First-principles data

| crystal | symmetry | measured | theory | volume per atom [A^3/atom] |
|---|---|---|---|---|
| Mg2CoTa2O8 (magnesium cobalt tantalum oxide) | C2/c | - | r2SCAN+U | 11.1 |
| LaZr4Se8 (lanthanum zirconium selenide) | R-3m | - | r2SCAN | 27.2 |
| InSn2Te3 (indium tin telluride) | P-3m1 | - | optB86b-vdW | 31.4 |
| α-N4Si3 | - | volume 10.49 Å³/atom (diffraction) | r2SCAN | 10.4 |